Calculated properties

At the RS-DDH level, a cadmium atom occupying an yttrium lattice site (Cd_Y) (site 2 of 2) in ZrY₂CaO₆ (space group R3) (1 in every 8 substituted) shows a computed widest gap near the Fermi level of 5.383 eV, a computed gap between filled and empty levels of 0.000 eV, a net spin moment of the cell of 1 μB and a largest spin moment on one atom of 0.246 μB. According to hybrid DFT (HSE06), Zn₂HgS₂Te (space group P3m1) has a computed widest gap near the Fermi level of 0.743 eV and a computed gap between filled and empty levels of 0.743 eV. At the hybrid DFT (HSE06) level, ZrScLuO₅ (space group Cmc2₁) shows a computed widest gap near the Fermi level of 6.189 eV and a computed gap between filled and empty levels of 6.189 eV. According to hybrid DFT (HSE06), AlAg₂BSe₄ (space group I4̄) has a computed widest gap near the Fermi level of 2.367 eV and a computed gap between filled and empty levels of 2.367 eV. At the DFT (r2SCAN) level, a manganese atom occupying a rhenium lattice site (Mn_Re) in ReBaF₆ (space group R3̄m) (1 in every 8 substituted) shows a computed widest gap near the Fermi level of 1.207 eV and a computed gap between filled and empty levels of 0.988 eV. According to hybrid DFT (HSE06), a tellurium atom occupying a sulfur lattice site (Te_S) (site 2 of 3) in wurtzite-stannite Cu₂MgSiS₄ (1 in every 16 substituted) has a computed widest gap near the Fermi level of 2.635 eV and a computed gap between filled and empty levels of 2.635 eV. Experimentally, undoped Cu2MgSiS4 (Pmn21) has an optical gap of 3.2 eV (at an unstated temperature, by diffuse reflectance). At the HSE03 level, a selenium atom occupying a gallium lattice site (Se_Ga) in chalcopyrite GaAgTe₂ (1 in every 8 substituted) shows a computed widest gap near the Fermi level of 0.524 eV, a computed gap between filled and empty levels of 0.390 eV, a net spin moment of the cell of 1 μB and a largest spin moment on one atom of 0.312 μB. Measurements on undoped GaAgTe2 (chalcopyrite, I-42d) find a band gap of 1.32 eV (298 K, direct). At the PBEsol+D3 level, a cadmium atom occupying a gallium lattice site (Cd_Ga) (site 1 of 2) in ordered In₀.₅Ga₀.₅Se (space group R3m) (1 in every 8 substituted) shows a computed widest gap near the Fermi level of 0.243 eV and a computed gap between filled and empty levels of 0.000 eV. At the hybrid DFT (HSE06) level, a neutral missing indium atom (V_In) (9-fold site) in InNaSb (space group P1) (supercell of 36 atoms) shows a computed widest gap near the Fermi level of 0.444 eV and a computed gap between filled and empty levels of 0.000 eV. According to hybrid DFT (HSE06), a fluorine atom occupying an oxygen lattice site (F_O) (site 2 of 8) in ordered Hf₀.₇₅Zr₀.₂₅O₂ (space group Pm) (1 in every 16 substituted) has a computed widest gap near the Fermi level of 4.356 eV and a computed gap between filled and empty levels of 0.000 eV. At the HSE12 level, a neutral Be vacancy in BeO (space group Pm-3n) (48-atom cell) shows a computed widest gap near the Fermi level of 4.746 eV, a computed gap between filled and empty levels of 2.087 eV, a net spin moment of the cell of 2 μB and a largest spin moment on one atom of 0.406 μB. In experiments on undoped BeO (P63mc), the band gap is 10.6 eV. At the B3LYP level, a phosphorus atom occupying a sulfur lattice site (P_S) (next to 3 Ba and 3 Ca) in CaBa₂S₃ (space group P3̄m1) (1 in every 12 substituted) (remark: doubtful) shows a computed widest gap near the Fermi level of 1.554 eV. At the TM level, a mercury atom occupying a cadmium lattice site (Hg_Cd) in CdFr₂Se₂ (space group Ibam) (1 in every 6 substituted) shows a computed widest gap near the Fermi level of 1.561 eV and a computed gap between filled and empty levels of 1.561 eV. At the r2SCAN+D4 level, Bi₆S₁₁I (space group Cm) (long dopant–dopant distance) shows a computed widest gap near the Fermi level of 1.085 eV and a computed gap between filled and empty levels of 1.085 eV. According to hybrid DFT (HSE06), a phosphorus atom occupying a selenium lattice site (P_Se) (site 2 of 2) in ordered ZnSe₀.₅Te₀.₅ (space group Pmm2) (1 in every 6 substituted) has a computed widest gap near the Fermi level of 2.032 eV and a computed gap between filled and empty levels of 0.000 eV. In experiments on undoped ZnSe0.5Te0.5 (alloy, F-43m), the band gap is 2.12 eV. At the TPSSh level, a neutral native selenium interstitial (Seᵢ) in Zn₃HgSSe₃ (space group P1) (supercell of 32 atoms) shows a computed widest gap near the Fermi level of 1.276 eV and a computed gap between filled and empty levels of 1.276 eV. According to DFT (r2SCAN), Zn₅Cd₅S₈Te₂ (space group P1) has a computed widest gap near the Fermi level of 1.065 eV and a computed gap between filled and empty levels of 1.065 eV. At the HSEsol level, a neutral Ga-on-Al antisite (next to 1 P and 3 Sb) in GaAl4P2Sb3 (space group Imm2) (30-atom cell) shows a computed widest gap near the Fermi level of 1.302 eV and a computed gap between filled and empty levels of 1.302 eV. According to hybrid DFT (HSE06), Cu₂AgSbS₄ (space group I4̄2m) has a computed widest gap near the Fermi level of 0.770 eV and a computed gap between filled and empty levels of 0.717 eV. At the hybrid DFT (HSE06) level, an aluminum atom occupying a cadmium lattice site (Al_Cd) in CdP₂ (space group Pna2₁) (1 in every 8 substituted) shows a computed widest gap near the Fermi level of 1.777 eV and a computed gap between filled and empty levels of 0.000 eV. When undoped CdP2 (phase not stated) is measured, the band gap is 2.02 eV. According to hybrid DFT (HSE06), a bismuth atom occupying a magnesium lattice site (Bi_Mg) in chalcopyrite MgGeP₂ (1 in every 10 substituted) has a computed widest gap near the Fermi level of 0.624 eV, a computed gap between filled and empty levels of 0.216 eV, a net spin moment of the cell of 1 μB and a largest spin moment on one atom of 0.199 μB. As measured, undoped MgGeP2 (sphalerite, F-43m) has a band gap of 2.0 eV. At the hybrid DFT (HSE06) level, Te substituting for Sb in MgTiNi2Sb2 (space group I-42d) (6.25% Te) shows a computed widest gap near the Fermi level of 0.410 eV and a computed gap between filled and empty levels of 0.000 eV. Experimentally, undoped MgTiNi2Sb2 (alloy, F-43m) has a band gap of 0.22 eV (thermal activation of electrical conductivity). According to GW (G0W0 from HSE06), a selenium atom occupying a tellurium lattice site (Se_Te) (site 1 of 2) in ordered Mg₀.₅Cd₀.₅Te (space group Pmc2₁) (12.5% Se doping) has a computed widest gap near the Fermi level of 2.487 eV and a computed gap between filled and empty levels of 2.487 eV. According to hybrid DFT (HSE06), a neutral missing oxygen atom (V_O) in AgRbO₂ (space group Pmmm) (supercell of 32 atoms) has a computed widest gap near the Fermi level of 1.309 eV and a computed gap between filled and empty levels of 1.309 eV.